Simulation summary

- Sr2AsI, (11-20) film, about 9 Å thick (on the ordered crystal's own axes), with N for the outermost As: rev-vdW-DF2 CBM depth below vacuum 1.99 eV
- Ti2MoAl [P4/mmm]: DFT (PBEsol) D(E) averaged from about 0.2 eV below to about 0.2 eV above EF 0.660 states/eV per atom, ⟨vF⟩ 3.559 10⁵ m/s, G_Hill 61.93 GPa, Young's modulus (Voigt–Reuss–Hill average) 162.8 GPa, C11 241.1 GPa, C12 113.1 GPa
- Ni8Zn3Hg3Ge2 [Amm2]: r2SCAN meta-GGA ρ 11.00 g/cm³, mean NN distance 2.510 angstrom, lattice parameter a 6.208 angstrom, length of lattice vector b 6.181 angstrom, unit-cell parameter c 11.11 angstrom, average distance d_avg from Zn to the 12 nearest atoms 2.670 angstrom
- ZrAuGe2 [#123], neutral germanium on the gold site, calculated in a cell of 32 atoms: HSE06 hybrid DFT D(E) averaged from about 0.4 eV below to about 0.4 eV above EF 0.377 states/eV per atom
- Hf4Pt4AlInSb2 [#82]: DFT (PBEsol) CBM effective mass 0.74 m_0
- WSTe [Pm], sheet, 1 layer: r2SCAN+D3(BJ) valence band maximum below the vacuum level 5.11 eV
- Hf3GeN2 [#194], antimony replacing germanium, 16.7% Sb-doped: HSE06 hybrid DFT D(E) averaged from about 0.4 eV below to about 0.4 eV above EF 0.256 states/eV per atom
- Ba2TlPCl2 [#187]: PBE0@PBE calculated direct gap Eg,dir 2.039 eV
- Mn2Al3Si2 [#8], neutral aluminum interstitial, calculated in a cell of 35 atoms: r2SCAN meta-GGA maximum host-atom displacement 1.139 angstrom
- Ti3VSi2Ge2 [#47], neutral vanadium on the titanium site (site 2 of 3), pure-element reservoirs, 32-atom supercell: HSE06 hybrid DFT (remark: doubtful: it includes the strain energy of another functional's geometry) E_form 0.64 eV
- Ni2PtF8 [C2/m], (001) surface, 8.3 Å film: LDA+U (remark: not the ground state) net magnetic moment μ 0.36 μB per atom
- HfIrNi [#11]: r2SCAN meta-GGA atomic volume 15.6 Å³/atom
- RbK5P2 [P3m1], (11-20) surface, 5.7 Å film: r2SCAN+D3(BJ)-ATM surface energy γ 0.25 J m⁻²
- Rb2HfCl6 [R-3], (10-11) surface, 11.6 Å film: N12-SX calculated direct gap Eg,dir 5.686 eV
- CdPSe2S [#12]: GLLB-SC calculated band gap 2.44 eV
- BaIn2O4 [#11]: SevenNet-0 (machine-learned potential) atomic volume 16.4 Å³/atom; vs experimental value: BaIn2O4 (P21/c): volume 14.68 Å³/atom (diffraction)